Q: What does HSE06 give for SbF3 [C2/m, No. 12]?
A: The calculated lowest direct bandgap is 6.04 eV, the calculated band gap with SOC is 5.37 eV and the calculated spin-orbit-corrected direct band-gap energy is 6.00 eV.
Experimentally, SbF3 (Ama2) has an optical gap of 4.3 eV (UV-vis-NIR absorption edge).

Q: What does r2SCAN give for Co4Zn5 [I4/mmm]?
A: The ρλ along the worst axis is 11.7 ×10⁻¹⁶ Ω m² and the transport spin polarisation is 85 %.

Q: What does HSE06 give for C21H24O8S2 [P1]?
A: The calculated lowest direct bandgap is 4.81 eV and the calculated band gap with SOC is 4.78 eV.

Q: What does HSE06 give for CdInSbS [R3m]?
A: The calculated band-gap energy is 0.3 eV.

Q: What does r²SCAN+rVV10 give for Cd2Rb2TeSe2 [C2/m, No. 12]?
A: The distance between the nearest cadmium and selenium atoms is 2.70 Å, the distance between the nearest cadmium and tellurium atoms is 2.76 Å and the distance between the nearest rubidium and tellurium atoms is 3.56 Å.

Task: estimate the r2SCAN result for ZrLi4S4 [C2/m, No. 12].
Answer: me* along b 0.28 m_e and me* along a 2.5 m_e

Task: estimate the r²SCAN+rVV10 result for NaTe3 [P-3c1].
Answer: energy offset between the first and second valence bands 0.00 eV

Q: What does r2SCAN give for Ga2Pd2Ca [I4/mmm, No. 139]?
A: The absorptive part of the interband relative permittivity at 0.5 eV is 89, the absorptive part of the interband relative permittivity at 0.75 eV is 51, the absorptive part of the interband relative permittivity at 1 eV is 35, the absorptive part of the interband relative permittivity at 1.25 eV is 23, the absorptive part of the interband relative permittivity at 1.5 eV is 20 and the absorptive part of the interband relative permittivity at 2 eV is 11.